Simulation summary

Task: estimate the DFT (PBE) result for a sheet of BiSbSTe2.
Answer: computed band gap 0.92 eV

Q: What does PBE+D3(BJ) give for the (110) surface of orthorhombic Sr2Ge (space group Pnma) (8.8 Å film)?
A: The computed band gap is 0.00 eV.

Task: estimate the HSE06@PBE result for a two-dimensional (2D) nanosheet of WMoS4 (space group Pm, monoclinic) (layer count 1).
Answer: computed band gap 2.36 eV
Experiment gives WMoS4 (alloy, P63/mmc) a band gap of 2.2 eV (1 layer, 300 K, scanning tunnelling spectroscopy).

Task: estimate the r2SCAN0 result for antimony selenide (space group Pnma, orthorhombic) (remark: doubtful: the k-points may have missed a band edge, or a crossing of bands).
Answer: computed band gap 1.98 eV
As measured, it has a band gap of 1.2 eV (orthorhombic).

Task: estimate the DFT (PBEsol) result for the InGaAlP3 (11-20) surface (space group P3m1, trigonal) (7.9 Å thin film).
Answer: computed band gap 1.27 eV

Task: estimate the HSE06@PBE result for the 3C-silicon carbide (1 1 0) surface (20.1-Å-thick slab passivated with hydrogen).
Answer: computed band gap 2.46 eV
Measurements on bulk SiC (3C, F-43m) find a band gap of 2.2 eV (298 K).

Q: What does DFT (LDA) give for Cu2SeSO8 (space group Amm2, orthorhombic)?
A: The computed band gap is 0.00 eV.

Task: estimate the DFT (PBEsol) result for the MnFePtCo (1 1 0) surface (space group P4mm, tetragonal) (6.0 Å thin film).
Answer: computed band gap 0.00 eV

Q: What does HSE06@PBE give for Sn2S3Se (space group P21/m)?
A: The computed band gap is 1.64 eV.

Task: estimate the DFT (PBE) result for the HZO (1 1 0) surface (space group I41/a, tetragonal) (3.6 Å thin film).
Answer: computed band gap 3.71 eV

Task: estimate the DFT (PBE) result for the thortveitite-type scandium disilicate (1 1 0) surface (10.3 Å thin film).
Answer: computed band gap 4.09 eV

Task: estimate the HSE06@PBE result for MgCaCl4 (space group P2/m).
Answer: computed band gap 6.42 eV

Q: What does DFT (PBE) give for Ge5Si4C3 (space group Cm)?
A: The computed band gap is 0.00 eV.

Q: What does HSE06@PBE give for a two-dimensional (2D) nanosheet of zinc chloride (space group R-3m, rhombohedral) (layer count 1)?
A: The computed band gap is 6.06 eV.

Q: What does HSE06@PBE give for CsRb3Ba4I12 (space group Pm, monoclinic)?
A: The computed band gap is 4.57 eV.

Task: estimate the r2SCAN+rVV10 result for molybdomenite (lead selenite).
Answer: computed band gap 3.47 eV
When it is measured, the band gap is 3.17 eV.

Task: estimate the HSE06@PBE result for CsKPb2Br6 (space group Amm2, orthorhombic).
Answer: computed band gap 2.56 eV

Q: What does DFT (PBEsol) give for the ZrGeSb (1 0 0) surface (space group P4/nmm, tetragonal) (9.5 Å thin film)?
A: The computed band gap is 0.00 eV.

Q: What does WC give for the YAuPb (1 1 0) surface (space group F-43m, cubic) (14.3 Å thin film)?
A: The computed band gap is 0.00 eV.

Q: What does HSE06@PBE give for MgZnHf2O6 (space group R3, rhombohedral)?
A: The computed band gap is 6.08 eV.

Task: estimate the HSE06@PBE result for the silica (1 0 0) surface (space group P21, monoclinic) (13.1 Å thin film).
Answer: computed band gap 3.68 eV
When bulk SiO2 (phase not stated) is measured, the band gap is 9.0 eV (300 K).

Q: What does DFT (PBE) give for the L12 CuNi3 (1 1 1) surface (4.0 Å thin film)?
A: The computed band gap is 0.00 eV.

Task: estimate the AM05 result for TiSnO4 (space group I-4m2, tetragonal).
Answer: computed band gap 2.27 eV

Q: What does hybrid DFT (HSE06) give for MgHgO2 (space group C2)?
A: The computed band gap is 1.23 eV.

Q: What does DFT (PBEsol) give for the Ti2Pd3 (0 0 1) surface (space group Cmcm, orthorhombic) (6.8 Å thin film)?
A: The computed band gap is 0.00 eV.

Task: estimate the DFT (PBE) result for the In2PSb (11-20) surface (space group R3m, rhombohedral) (6.6 Å thin film).
Answer: computed band gap 0.31 eV

Task: estimate the PBE+D3(BJ) result for a two-dimensional (2D) nanosheet of CaNiPI (space group R3m, rhombohedral) (layer count 1).
Answer: computed band gap 0.00 eV

Q: What does DFT (LDA) give for a two-dimensional (2D) nanosheet of WMoS3Se (space group Pm, monoclinic) (layer count 1)?
A: The computed band gap is 1.70 eV.

Task: estimate the HSE06@PBE result for the (10-10) surface of Ge3Si (space group P63mc) (10.3 Å film, hydrogen-capped).
Answer: computed band gap 1.40 eV

Task: estimate the hybrid DFT (HSE06) result for cubic potassium hexachlorohafnate.
Answer: computed band gap 5.41 eV

Q: What does WC give for the bct indium (1 0 0) surface (5.0 Å thin film)?
A: The computed band gap is 0.00 eV.
In experiments on bulk In (I4/mmm), the band gap is 0 eV (a metal, no gap).

Q: What does rSCAN give for a sheet of α-GeSe (space group Pnma) (1 layer)?
A: The computed band gap is 1.31 eV.
Measurements on GeSe (Pnma) find a band gap of 1.26 eV (nanostructure, 4 layers, diffuse reflectance).